Simulation summary

Within GGA-PBEsol, CsCl-type rubidium iodide is found to have an elastic stiffness c44 of 5.74 GPa, a ν (Hill average) of 0.261, a longitudinal sound velocity vl (polycrystalline) of 2.379 km/s, an aggregate shear-wave velocity VS of 1.353 km/s and an elastic Debye temperature θD of 129.5 K. When RbI (Fm-3m) is measured, the longitudinal speed of sound is 2.24 km/s (298 K), the transverse speed of sound is 1.198 km/s (298 K) and the Debye temperature is 103 K (from elastic constants). When RbI (rock salt, Fm-3m) is measured, the Poisson's ratio is 0.303 (298 K, Hill average of measured single-crystal constants, ultrasonic pulse).
ferroelectric lithium niobate (space group No. 161) was studied in PET-OMAD-S (machine-learned potential), where its elastic stiffness c44 equals 60.85 GPa, its ν (Hill average) equals 0.243, its longitudinal sound velocity vl (polycrystalline) equals 6.566 km/s, its aggregate shear-wave velocity VS equals 3.825 km/s and its elastic Debye temperature θD equals 576.6 K. In experiments on LiNbO3 (R3c), the C44 is 60.2 GPa, the Poisson's ratio is 0.261 (trigonal, single crystal, 298 K, Hill average of single-crystal constants, adiabatic, ultrasonic pulse), the longitudinal speed of sound is 6.6 km/s (single crystal), the transverse speed of sound is 3600 m/s, or 3.6 km/s (single crystal, quasi-shear wave, about 5 deg from Z axis in Y-Z plane) and the Debye temperature is 503 K (diffraction, niobium-rich crystal, X-ray Debye-Waller factor).
Within GGA-PBEsol, AlCu2Ni (space group No. 216) is found to have an elastic stiffness c44 of 127.2 GPa and a ν (Hill average) of 0.388.
Within MACE-MPA-0 (machine-learned potential), MoN2Ti (space group No. 187) is found to have an elastic stiffness c44 of 103.6 GPa, a ν (Hill average) of 0.287, a longitudinal sound velocity vl (polycrystalline) of 7.790 km/s, an aggregate shear-wave velocity VS of 4.260 km/s and an elastic Debye temperature θD of 661.7 K.
titanium (space group No. 225) was studied in GGA-PBEsol, where its elastic stiffness c44 equals 60.25 GPa, its ν (Hill average) equals 0.350, its longitudinal sound velocity vl (polycrystalline) equals 5.885 km/s, its aggregate shear-wave velocity VS equals 2.827 km/s and its elastic Debye temperature θD equals 371.1 K. In experiments on Ti (P63/mmc), the Poisson's ratio is 0.321 (293 K), the longitudinal speed of sound is 6000 m/s (mean value) and the transverse speed of sound is 3125 m/s (298 K). In experiments on Ti (phase not stated), the Debye temperature is 420 K (low temperature limit).
ordered Mg0.5Cd0.5Se (space group No. 160) was studied in PET-OMAD-S (machine-learned potential), where its elastic stiffness c44 equals 11.75 GPa, its ν (Hill average) equals 0.377, its longitudinal sound velocity vl (polycrystalline) equals 3.853 km/s, its aggregate shear-wave velocity VS equals 1.712 km/s and its elastic Debye temperature θD equals 191.4 K.
Within DFT-LDA, rock-salt calcium oxide (space group No. 225) (4 GPa) is found to have an elastic stiffness c44 of 81.35 GPa, a ν (Hill average) of 0.236, a longitudinal sound velocity vl (polycrystalline) of 8.622 km/s, an aggregate shear-wave velocity VS of 5.065 km/s and an elastic Debye temperature θD of 716.8 K. As measured, CaO (Fm-3m) at ambient pressure has a Debye temperature of 680 K. As measured, CaO (NaCl type, Fm-3m) at ambient pressure has a C44 of 81 GPa (single crystal, 298 K, adiabatic). As measured, CaO (rock salt, Fm-3m) at ambient pressure has a Poisson's ratio of 0.212 (298 K, Hill average of single-crystal constants, ultrasonic pulse), a longitudinal speed of sound of 8.155 km/s (298 K, Hill average of single-crystal constants, ultrasonic pulse) and a transverse speed of sound of 4.92 km/s (298 K, Hill average of single-crystal constants, ultrasonic pulse).
Within PET-OMAD-S (machine-learned potential), CuBr (space group P63mc) is found to have an elastic stiffness c44 of 8.10 GPa, a ν (Hill average) of 0.414, a longitudinal sound velocity vl (polycrystalline) of 3.494 km/s, an aggregate shear-wave velocity VS of 1.339 km/s and an elastic Debye temperature θD of 161.8 K. Experimentally, CuBr (F-43m) has a longitudinal speed of sound of 3.33 km/s (single crystal, low temperature, resonant Brillouin scattering) and a Debye temperature of 207 K (300 K).
TiMo2Pt (space group P42/mmc) was studied in PET-MAD-S 1.6 (machine-learned potential), where its elastic stiffness c44 equals 61.78 GPa, its ν (Hill average) equals 0.341, its longitudinal sound velocity vl (polycrystalline) equals 5.127 km/s, its aggregate shear-wave velocity VS equals 2.519 km/s and its elastic Debye temperature θD equals 336.8 K.
AlMo3 (space group No. 123) was studied in GGA-PBE, where its elastic stiffness c44 equals 79.87 GPa, its ν (Hill average) equals 0.341, its longitudinal sound velocity vl (polycrystalline) equals 6.106 km/s, its aggregate shear-wave velocity VS equals 3.003 km/s and its elastic Debye temperature θD equals 402.0 K.
Cd2HgS3 (space group No. 156) was studied in PET-OMAD-S (machine-learned potential), where its elastic stiffness c44 equals 13.72 GPa, its ν (Hill average) equals 0.380, its longitudinal sound velocity vl (polycrystalline) equals 3.736 km/s, its aggregate shear-wave velocity VS equals 1.647 km/s and its elastic Debye temperature θD equals 189.4 K.
Al2As2InN (space group No. 119) was studied in GGA-PBEsol, where its elastic stiffness c44 equals 38.60 GPa, its ν (Hill average) equals 0.319, its empirical Vickers hardness estimate equals 5.290 GPa, its longitudinal sound velocity vl (polycrystalline) equals 5.215 km/s, its aggregate shear-wave velocity VS equals 2.687 km/s and its elastic Debye temperature θD equals 335.9 K.
AlLi2Ti (space group No. 225) was studied in optB88-vdW, where its elastic stiffness c44 equals 72.34 GPa, its ν (Hill average) equals 0.194, its longitudinal sound velocity vl (polycrystalline) equals 6.901 km/s, its aggregate shear-wave velocity VS equals 4.253 km/s and its elastic Debye temperature θD equals 569.7 K.
SiRuGe (space group P4/nmm) was studied in PET-MAD-S 1.6 (machine-learned potential), where its elastic stiffness c44 equals 62.58 GPa, its ν (Hill average) equals 0.278, its longitudinal sound velocity vl (polycrystalline) equals 5.665 km/s, its aggregate shear-wave velocity VS equals 3.139 km/s and its elastic Debye temperature θD equals 421.0 K.
3R-copper indium oxide was studied in PET-OMAD-S (machine-learned potential), where its elastic stiffness c44 equals 13.15 GPa, its ν (Hill average) equals 0.385, its longitudinal sound velocity vl (polycrystalline) equals 5.246 km/s, its aggregate shear-wave velocity VS equals 2.268 km/s and its elastic Debye temperature θD equals 319.2 K.
Within GGA-PBEsol, otavite (CdCO3) (space group R-3c) is found to have an elastic stiffness c44 of 34.94 GPa, a ν (Hill average) of 0.347, a longitudinal sound velocity vl (polycrystalline) of 5.485 km/s, an aggregate shear-wave velocity VS of 2.652 km/s and an elastic Debye temperature θD of 393.3 K.
Al2CuPt (space group No. 123) was studied in PET-OMat-S (machine-learned potential), where its elastic stiffness c44 equals 70.94 GPa, its ν (Hill average) equals 0.367, its longitudinal sound velocity vl (polycrystalline) equals 4.766 km/s, its aggregate shear-wave velocity VS equals 2.187 km/s and its elastic Debye temperature θD equals 304.2 K.